Calculated properties

Q: What does HSE06 give for Ti2TaAl3 (space group P2/m)?
A: The DOS near EF (about ±0.4 eV) is 0.493 states/eV per atom.

Task: estimate the PBEsol result for CuAu-type copper indium sulfide (remark: without LO-TO splitting).
Answer: highest Γ-point phonon frequency 304 cm^-1
Experiment gives CuInS2 (I-42d) a highest zone-centre phonon of 328 cm⁻¹ (infrared spectroscopy).